Formula & Symmetry & Case & Functional & Average volume per atom [Å3/atom] & experiment \\
\hline
Pt3Fe & Cmmm, no. 65 & (001) in-plane biaxial strain of +4.5% & DFT (PBEsol) & 15 & unstrained Pt3Fe (Pm-3m): volume = 14.42 Å³/atom (diffraction) \\